Simulation summary

Formula & Space group & Theory & Calculated band-gap energy [eV] & experimental value \\
\hline
CdZn4Se5 & I-4m2, No. 119 & PBEsol & 1.0 & Cd0.2Zn0.8Se (alloy, zincblende, F-43m): band gap 2.37 eV (film, 300 K, spectroscopic ellipsometry) \\